When a neutral native Mg interstitial in AuMgKSe$_{2}$ (space group No. 13) (30 atoms per supercell, pure elements as reference) is calculated with vdW-DF2 (remark: doubtful: it includes the strain energy of another functional's geometry), the formation energy is 0.27 eV.

We ran N12 on Ga6Al9As2P10Sb3 (space group C2) (close pair) and found that its calculated widest gap near the Fermi level is 0.879 eV and its calculated gap between filled and empty levels is 0.879 eV.

We ran HISS on a sheet of Pt$_{2}$S$_{3}$Se and found that its electron affinity is 4.36 eV.

When VTi$_{2}$Si$_{3}$ (space group No. 38) is calculated with BLYP, the density of states within about 0.2 eV of the Fermi level is 0.651 states/eV per atom.

When GeS$_{2}$ (germanium disulfide) (space group No. 137) is calculated with LDA, the onset of strong absorption (10 per μm) is 3.078 eV, the reflectance at 589 nm is 26.87 %, the refractive index at 589 nm is 3.133 and the refractive index at 193 nm is 1.704. When GeS2 (amorphous) is measured, the refractive index is 2.2 (at 589 nm).

When NiSc$_{4}$CaO$_{8}$ (space group No. 160) is calculated with r2SCAN+rVV10, the largest spin moment on one atom is 1.666 μB.

When the (11$\bar{2}$0) facet of AlTaN$_{2}$ (space group No. 156) (6.2 Å thick film) is calculated with PBEsol, the electron affinity is 3.37 eV.

We ran PBEsol on the (100) facet of Ag$_{2}$Pd$_{3}$Pt (space group No. 11) (7.9 Å thick film) and found that its surface energy is 1.75 J/m².

When a neutral vacancy on the Cd sublattice (next to 3 S and 1 Se) in ZnCd$_{5}$S$_{4}$Se$_{2}$ (space group No. 25) (cell size N$_{atoms}$ = 24) is calculated with PBEsol (remark: doubtful: the moment doesn't fit the electron count, so bands are partly filled on this k-mesh), the net spin moment of the cell is 0.564 μB and the largest spin moment on one atom is 0.111 μB.

When Pd substituting for Pt in TiCoPtAl (space group R3m) (1 in 8) is calculated with r2SCAN, the calculated gap between filled and empty levels is 0.110 eV.

When TlRb$_{2}$As (space group No. 38) is calculated with r2SCAN, the volume is 40.0 Å³ per atom.

We ran PBEsol on Sn$_{4}$AuNi (space group No. 14) (remark: without LO-TO splitting) and found that its highest zone-center phonon is 259 cm⁻¹.

When the (001) facet of LiKO (space group No. 64) (12.8 Å thick film) is calculated with HISS (remark: doubtful: it includes the strain energy of another functional's geometry), the surface energy is 0.89 J/m².

We ran TM on a Li dopant on a Pd site (site 2 of 3) in AuPd$_{4}$La$_{2}$Sb$_{3}$ (space group No. 21) (site fraction 1/12) and found that its density of states within about 0.4 eV of the Fermi level is 0.424 states/eV per atom.

We ran SCAN+rVV10 on a (001) film of CaRhSn2 (about 15 Å thick) and found that its work function is 4.15 eV.

When the (11-20) surface of Al2BPAs2 (space group P3m1) (3.7 Å film) is calculated with HISS+SOC, the calculated smallest direct gap is 1.776 eV.

When the (001) surface of UMn₄P₂ (space group P4₂/mnm) (8.9 Å thick film) is calculated with r2SCAN (remark: doubtful), the work function is 4.00 eV.

We ran LDA on SnW$_{5}$ (space group No. 65) and found that its calculated band gap is 0.00 eV.

We ran PBEsol on a Mn dopant on a Ti site in V$_{3}$Ti$_{2}$ZrC$_{6}$ (space group No. 12) (site fraction 1/4) (remark: doubtful: it relaxed to a cell whose proportions differ from the given one's by over 8%) and found that its density of states within about 0.4 eV of the Fermi level is 0.459 states/eV per atom, its spin polarisation near the Fermi level is 3.71 %, its net spin moment of the cell is 1.568 μB and its largest spin moment on one atom is 1.860 μB.

When a Ru dopant on a Ge site in kesterite copper zinc germanium sulfide (site fraction 1/4) is calculated with r2SCAN, the calculated widest gap near the Fermi level is 0.558 eV and the calculated gap between filled and empty levels is 0.558 eV. In the lab, undoped Cu2ZnGeS4 (I-4) shows a band gap of 2.25 eV (single crystal, spectroscopic ellipsometry at room temperature).

When a neutral Ta-on-Sn antisite in SnTa$_{3}$ (space group No. 123) (cell size N$_{atoms}$ = 32) is calculated with PBEsol, the density of states within about 0.4 eV of the Fermi level is 0.699 states/eV per atom.

We ran optB86b-vdW+U on rhombohedral CuLaO$_{3}$ and found that its density of states within about 0.4 eV of the Fermi level is 0.262 states/eV per atom.

We ran HSE06 on Bi$_{2}$Se$_{3}$ (bismuth selenide) (space group No. 167) and found that its lattice constant a is 7.472 Å, its lattice constant c is 19.53 Å, its density is 6.908 g/cm³, its mean distance to the nearest neighbour is 2.883 Å and its shortest distance between two atoms is 2.883 Å. Experiment gives Bi2Se3 (R-3m) a density of 7.7 g/cm³ (293 K).

We ran PBEsol on the (001) facet of ZrCu$_{4}$S$_{4}$ (space group No. 121) (10.7 Å thick film) and found that its surface energy is 0.24 J/m².